Calculated properties

monoclinic Gd$_{2}$CuTiO$_{6}$ in P2$_{1}$/m, No. 11 / DFT (r2SCAN) / energy of formation: -3.05 eV per atom
trigonal SnO in P31c, No. 159 / r2SCAN+rVV10 / energy of formation: -1.34 eV per atom [experiment: SnO (P4/nmm): formation enthalpy = -285.8 kJ/mol (298 K, Barin thermochemical tables)]
monoclinic Zn$_{3}$(PO$_{4}$)$_{2}$ in C2, No. 5 / hybrid DFT (HSE06) / energy of formation: -2.04 eV per atom [experiment: Zn3(PO4)2 (phase not stated): formation enthalpy = -2.306 eV/atom (298 K)]
LaAg2GaS4 in I-42m / HSE06+D3 / energy of formation: -1.09 eV per atom